Computed values

Within HSEsol, chalcopyrite CdGeAs2 (I-42d) is found to have a calculated minimum direct energy gap of 0.54 eV. As measured, it has a band gap of 0.57 eV. Within r²SCANh, Ruddlesden–Popper Sr₃Ti₂O₇ (I4/mmm) is found to have a calculated minimum direct energy gap of 3.49 eV. SrO2 (I4/mmm) was studied in optB86b-vdW, where its calculated minimum direct energy gap equals 3.06 eV. Within r²SCAN+rVV10, Ba(IO₃)₂·H₂O (C2/c) is found to have a calculated minimum direct energy gap of 4.22 eV.